Calculated properties

Formula & Space group & Case & experimental value & Functional & Remark & Result \\
\hline
ZnMgO$_2$ & No. 115 & - & - & LDA & - & lattice constant a 3.193 Å; lattice constant c 8.909 Å; density 4.448 g/cm³; mean distance to the nearest neighbour 1.945 Å \\
hexagonal BaTiO3 & P63/mmc & +1% uniaxial strain along [1-100] & unstrained BaTiO3 (tetragonal perovskite, P4mm): highest zone-centre phonon 520 cm⁻¹ (powder, 300 K, Raman spectroscopy) & GGA-PBE & without LO-TO splitting & highest zone-center phonon 735 cm⁻¹ \\